Calculated properties

compound & symmetry & case & theory & remark & result & experimental value \\
\hline
rhombohedral tungsten vanadium chromium nitride (W3VCrN5) & R3m, no. 160 & - & PBEsol & not the ground state & unit-cell parameter a 2.841 angstrom; lattice constant c 40.43 angstrom; calculated density 12.78 g/cm³; ⟨d_NN⟩ 2.094 angstrom; shortest center-to-vertex distance in the V coordination polyhedron 2.049 angstrom; maximum first-shell bond length around vanadium 2.068 angstrom & - \\
orthorhombic BaBF5 & Pmn2_1, no. 31 & - & r2SCAN & - & unit-cell parameter a 4.985 angstrom; b 8.471 angstrom; lattice constant c 4.467 angstrom; calculated density 4.281 g/cm³; ⟨d_NN⟩ 1.768 angstrom & - \\
trigonal lithium hafnium chloride (LiHf2Cl6) & P-31m, no. 162 & under an applied pressure of 1.5 GPa & r2SCAN & - & unit-cell parameter a 5.950 angstrom; lattice constant c 6.109 angstrom; calculated density 5.112 g/cm³; ⟨d_NN⟩ 2.477 angstrom; shortest center-to-vertex distance in the Li coordination polyhedron 2.462 angstrom; maximum first-shell bond length around lithium 2.462 angstrom & - \\
tetragonal V3FeCo4 intermetallic & I4/mmm, no. 139 & under an applied pressure of 2.5 GPa & PBEsol & - & unit-cell parameter a 3.522 angstrom; lattice constant c 13.91 angstrom; calculated density 8.554 g/cm³; ⟨d_NN⟩ 2.450 angstrom; shortest center-to-vertex distance in the Co coordination polyhedron 2.441 angstrom; maximum first-shell bond length around cobalt 2.541 angstrom & - \\
D019 trititanium aluminide & - & - & r2SCAN & - & unit-cell parameter a 5.746 angstrom; lattice constant c 4.631 angstrom; calculated density 4.278 g/cm³; ⟨d_NN⟩ 2.809 angstrom; shortest center-to-vertex distance in the Ti coordination polyhedron 2.804 angstrom; maximum first-shell bond length around titanium 2.942 angstrom & a = 5.768, c = 4.642 Å (300 K, diffraction), density = 4.2 g/cm³ \\
tetragonal zirconium nickel silicide (ZrNi2Si2) & I4/mmm, no. 139 & (001)-plane biaxial strain: -1% & r2SCAN & - & unit-cell parameter a 3.713 angstrom; lattice constant c 9.739 angstrom; calculated density 6.549 g/cm³; ⟨d_NN⟩ 2.374 angstrom; shortest center-to-vertex distance in the Zr coordination polyhedron 2.872 angstrom; maximum first-shell bond length around zirconium 3.062 angstrom & unstrained ZrNi2Si2 (I4/mmm): a = 3.75, c = 9.68 Å (diffraction) \\
orthorhombic silver zinc chloride (Ag2ZnCl4) & Aem2, no. 39 & - & PBEsol & - & unit-cell parameter a 7.862 angstrom; b 7.519 angstrom; lattice constant c 11.65 angstrom; calculated density 4.079 g/cm³; ⟨d_NN⟩ 2.348 angstrom & - \\
monoclinic Nb2Mo5W5 intermetallic & P2/c, no. 13 & - & r2SCAN & - & unit-cell parameter a 6.353 angstrom; b 6.366 angstrom; lattice constant c 10.07 angstrom; calculated density 13.63 g/cm³; ⟨d_NN⟩ 2.732 angstrom; conventional-cell β 108.5 degrees & - \\